optPBE-vdW run on Hf6In3Nb2W in Cmmm finished: cell volume per atom = 20.9 Å³/atom
DFT-LDA run on MnTe2 in P-3m1 (remark: doubtful) finished: cell volume per atom = 22.6 Å³/atom; vs experiment: MnTe2 (Pa-3): volume 27.89 Å³/atom (diffraction)
MACE-MPA-0 (machine-learned potential) run on Ga4AlSb3As2 in Imm2 finished: cell volume per atom = 27.3 Å³/atom
HSEsol run on hcp Hf, biaxially strained by +0.5% in the (10-10) plane finished: cell volume per atom = 22.2 Å³/atom; vs experiment: unstrained Hf (P63/mmc): volume 22.35 Å³/atom (diffraction)